Simulation summary

AuZrBeLi [F-43m] / HSE06 / calculated minimum direct band gap 1.318 eV
C<sub>2</sub>Br<sub>4</sub>S<sub>2</sub> [P2<sub>1</sub>/c], lattice fixed to that of C<sub>2</sub>Cl<sub>4</sub>S<sub>2</sub> / LDA / calculated minimum direct band gap 2.126 eV
Zn4SSe3 [P-43m], at 4 GPa / DD-r²SCANH / calculated minimum direct band gap 3.121 eV
Al<sub>2</sub>InN<sub>3</sub> [P3m1] / DD-PBE0 / calculated minimum direct band gap 2.440 eV
beta-PbF<sub>2</sub> / HSE06 / calculated minimum direct band gap 5.877 eV; vs expt.: band gap 5.0 eV (CaF2 type, approximate)
γ-P<sub>3</sub>N<sub>5</sub> / HSE06 / calculated minimum direct band gap 4.855 eV
HPbSeCl [C2/m] / HSE06 / calculated minimum direct band gap 2.531 eV
AlGa<sub>2</sub>PSb<sub>2</sub> [Imm2] / RS-DDH / calculated minimum direct band gap 0.745 eV
NbAlSn<sub>2</sub>O<sub>6</sub> [Pmm2], lattice fixed to that of Pb<sub>2</sub>AlNbO<sub>6</sub> / optB86b-vdW / calculated minimum direct band gap 1.411 eV
HfSc<sub>2</sub>CaO<sub>6</sub> [R-3] / PBEsol / calculated minimum direct band gap 4.518 eV
Zn<sub>5</sub>Mg<sub>2</sub>O<sub>7</sub> [R3m] / r²SCAN / calculated minimum direct band gap 1.544 eV
CdBe7S5Se3 [P3m1] / HSE06 / calculated minimum direct band gap 2.973 eV
In7P5As2 [R3m] / PBEsol (remark: doubtful: the gap is so narrow that the bands may be crossed or inverted) / calculated minimum direct band gap 0.100 eV
Ge4Sn2S4TeSe [Cm], -1.5% biaxial strain in the (001) plane / r²SCAN (remark: doubtful: it relaxed to a cell whose proportions differ from the given one's by over 8%) / calculated minimum direct band gap 0.417 eV
Ti<sub>3</sub>HfSi<sub>2</sub>C<sub>6</sub> [P3m1] / LDA / calculated minimum direct band gap 0.854 eV
AlScB<sub>2</sub>N<sub>4</sub> [Pm] / HSE06 / calculated minimum direct band gap 3.577 eV
SnCa<sub>3</sub>Se<sub>4</sub> [P4/mmm], P = 2 GPa / HISS / calculated minimum direct band gap 0.662 eV
Sn<sub>2</sub>Cd<sub>2</sub>P<sub>3</sub>Sb [C2] / HISS / calculated minimum direct band gap 1.202 eV / hole effective mass (harmonic mean over directions) 0.180 m₀
Au<sub>2</sub>Ba<sub>5</sub>O<sub>8</sub> [I4/mmm] / WC / calculated minimum direct band gap 1.207 eV
ordered ZnSe<sub>0.5</sub>Te<sub>0.5</sub> [I-42d] / revTPSS / calculated minimum direct band gap 1.381 eV; vs expt.: ZnSe0.5Te0.5 (alloy, F-43m): band gap 2.3 eV
RbBrF2 [P63/mmc], -1% biaxial strain in the (0001) plane / HSE06 / calculated minimum direct band gap 4.574 eV / strain-induced change in total energy 0.310 meV/atom / average in-plane normal stress (+ tensile, − compressive) -0.183 GPa
GaIn<sub>2</sub>P<sub>3</sub> [I-4m2], under biaxial strain of -1.5% in the (001) plane / DD-r²SCANH / calculated minimum direct band gap 1.697 eV
HfO<sub>2</sub> [C2/m], lattice fixed to that of TiO<sub>2</sub> / HSE06 / calculated minimum direct band gap 6.441 eV; vs expt.: unstrained HfO2 (phase not stated): smallest direct gap 5.9 eV
MoTe<sub>2</sub> [P-6m2] / vdW-DF3-opt2 / calculated minimum direct band gap 1.083 eV; vs expt.: MoTe2 (P63/mmc): smallest direct gap 1.03 eV (room-temperature photoluminescence)
β-BeO / HSE06 / calculated minimum direct band gap 9.137 eV; vs expt.: BeO (P63mc): band gap 10.6 eV
ordered AlAs<sub>0.2</sub>Sb<sub>0.8</sub> [R3m], P = 6 GPa / r²SCAN+D3(BJ) / calculated minimum direct band gap 1.084 eV
PbLi<sub>2</sub>Rb<sub>2</sub>O<sub>4</sub> [C2/m] / SCAN / calculated minimum direct band gap 2.163 eV
ThSeF<sub>2</sub> [Pmmn], lattice fixed to that of ThSF<sub>2</sub> / MS0 / calculated minimum direct band gap 2.583 eV
LaS<sub>2</sub> [C2/m] / DD-RSH-CAM / calculated minimum direct band gap 3.726 eV
Zn<sub>4</sub>CdSe<sub>2</sub>Te<sub>3</sub> [R3m] / r²SCAN+D4 / calculated minimum direct band gap 0.699 eV
Al<sub>2</sub>Ga<sub>4</sub>AsSb<sub>5</sub> [P3m1] / r²SCAN0 / calculated minimum direct band gap 1.176 eV
AlBN2 [Pmn21], +3% biaxial strain in the (100) plane / HSE06 / calculated minimum direct band gap 6.029 eV